Hf3Nb3Al6C10 [P3m1, trigonal] (at 10 GPa) was studied in DFT (r2SCAN), where its V/N equals 11.0 A^3/atom.

Within PET-OMat-S (machine-learned potential), Ta2WMo3C6 [Cm] (+4.5% uniaxial strain along [001], other dimensions held) is found to have a strain-induced change in total energy of 28.40 meV/atom and a uniaxial stress (tension positive) of 16.89 GPa.

Within AM05, rock-salt ZrN [Fm-3m, cubic] (remark: without LO-TO splitting) is found to have a highest optical phonon frequency at Γ of 501 cm⁻¹.

SrMg2CaH8 [P-3m1, trigonal] was studied in DFT-PBE, where its CBM effective mass equals 0.64 mₑ.

Within PET-OMat-S (machine-learned potential), PtNi3Zn4 [R3] is found to have a V/N of 13.2 A^3/atom.

Within DFT-PBEsol, ordered CdS0.75Se0.25 [Pm, monoclinic] is found to have a V/N of 25.6 A^3/atom.

MgTiO3 [P4mm, tetragonal] was studied in DFT-PBE, where its theoretical smallest direct gap equals 3.243 eV. Measurements on MgTiO3 (geikielite, R-3) find a band gap of 3.7 eV.

Within mBJ, InGaO3 [R3c, rhombohedral] is found to have a theoretical smallest direct gap of 3.880 eV. Experiment gives InGaO3 (β-Ga2O3 type, C2/m) a band gap of 3.3 eV (approximate).

Within DFT (LDA), B2 AuZn [Pm-3m] (remark: without LO-TO splitting) is found to have a highest optical phonon frequency at Γ of 149 cm⁻¹.

Within DFT-PBEsol, B2 CoHf [Pm-3m] (remark: not the ground state) is found to have a V/N of 15.1 A^3/atom. Measurements on it find a volume of 15.84 Å³/atom (diffraction).

Within PET-OMat-S (machine-learned potential), Ti4Ru5Ni [P4/mmm, tetragonal] (-1% biaxial strain in the (110) plane) is found to have a strain-induced change in total energy of 3.288 meV/atom and a mean biaxial stress (tension positive) of -3.809 GPa.

A 2D form of TaSnS4 (on the lattice of TaSnSe4) was studied in DFT-PBEsol, where its work function φ equals 5.73 eV.